Simulation summary

## 3R-MoSe₂, 2D sheet, 2 layers
HSE06@PBE results
computed band gap: 1.70 eV
observed: MoSe2 (R3m): optical gap 1.54 eV (nanostructure, 1 layer, photoluminescence)

## TaNbC₂ (No. 25), V_Nb×, 32-atom cell, from the pure elements
GGA-PBEsol results
formation energy: 4.44 eV